Computed values

We ran DFT-r2SCAN on MgSc2O4 [Fd-3m] and found that its V/N is 11.9 A^3/atom. We ran DFT-r2SCAN on LiAlF4 [Cccm] and found that its V/N is 11.9 A^3/atom. When LiMgRh3Cd [P-6] is calculated with DFT-PBE, the V/N is 15.2 A^3/atom. We ran r2SCAN+rVV10 on HgMoO4 [C2/c] and found that its V/N is 13.4 A^3/atom. In experiments on it, the volume is 13.58 Å³/atom (diffraction). We ran DFT-r2SCAN on LuSn3 [Pm-3m] and found that its V/N is 25.2 A^3/atom. We ran r2SCAN+rVV10 on Ba2RhPdI [P-6m2] and found that its V/N is 32.3 A^3/atom. When RbFeS2 [Immm] is calculated with r2SCAN+rVV10, the V/N is 25.9 A^3/atom. We ran DFT-r2SCAN on OsRhAl2 [Fm-3m] and found that its V/N is 13.3 A^3/atom.